DFT results

rhombohedral Al2In3P3N2 [#160] / PBEsol / C44: 30.80 GPa / VRH Poisson's ratio: 0.361 / Vickers hardness (empirical model): 4.108 GPa / polycrystalline P-wave velocity: 5.259 km/s / transverse sound velocity v_t of the polycrystalline aggregate: 2.451 km/s / Θ_D (elastic): 307.7 K
rhombohedral ZnCuNiLu [#160] / PBEsol / C13: 60.30 GPa / C33: 104.9 GPa / C44: 36.86 GPa / intraband plasma frequency ω_p (isotropic average): 5.961 eV / bare in-plane plasma frequency ω_p,ab: 6.643 eV / bare c-axis plasma frequency ω_p,c: 4.284 eV
NaIn2I3 [Immm] / r2SCAN / a: 4.722 Å / unit-cell edge length b: 6.851 Å / cell parameter along the c axis: 14.76 Å / density ρ: 4.406 g/cm3 / average nearest-neighbour interatomic distance: 3.328 Å
GaAl2N3 [P63mc], -1% biaxial strain in the (0001) plane / GLLB-SC / calculated smallest direct gap: 5.127 eV [measured: GaAl2N3 (alloy, P63mc): band gap 4.87 eV (film, optical transmittance and reflectance)]
ScCu2Sn3 [P6/mmm] / PBEsol / lowest Γ-point phonon frequency excluding acoustic modes (imaginary reported as negative): -80.25 1/cm
LaHfIr2 [P4/mmm] / PET-OMat-S (machine-learned potential) / G_Hill: 43.86 GPa / isotropic Young's modulus in the Voigt–Reuss–Hill (VRH) scheme: 119.2 GPa / C11: 196.8 GPa / C12: 100.0 GPa / C13: 105.0 GPa / C33: 268.6 GPa
tetragonal NiLaCa2Sr [#123], -2.25% biaxial strain parallel to (100) / PBEsol (remark: without LO-TO splitting) / ω_max(Γ): 217 1/cm
LaY2CuO6 [Pm] / r2SCAN / mean clamped-ion dielectric constant: 5.253 / directionally averaged long-wavelength refractive index: 2.292
Fe6Co2NiSi3 [Imm2] / PBEsol / magnetic moment per atom: 1.23 μ_B/atom
tetragonal SnZnCdSe4 [#82], biaxially strained by +2% in the (001) plane, cell otherwise fixed / r2SCAN / average nearest-neighbour interatomic distance: 2.523 Å / min. Zn–1NN distance: 2.480 Å / first-shell Zn bond distance (max.): 2.480 Å
tetragonal Au2ScMg [#123] / rSCAN / density of electronic states g(E) within roughly 0.2 eV on either side of the Fermi level: 0.443 states/eV per atom / average band velocity magnitude at E_F: 7.857 10⁵ m/s
YRu2Ga2C [P4/mmm] / SevenNet-0 (machine-learned potential) / bulk modulus B: 162 GPa
Ag2ScGaSSe3 [P1] / LDA / calculated E_g: 1.29 eV
tetragonal Li2K2SeTe [#99], uniaxial strain ∥ [110]: +2.4% / PBEsol / lowest Γ-point phonon frequency excluding acoustic modes (imaginary reported as negative): 78.64 1/cm / mean clamped-ion dielectric constant: 4.379 / directionally averaged long-wavelength refractive index: 2.093
trigonal Al4In2P3As3 [#156] / PBEsol / average electron effective mass: 0.32 m₀
monoclinic AlPS2Se2 [#5] / r2SCAN / average electron effective mass: 0.73 m₀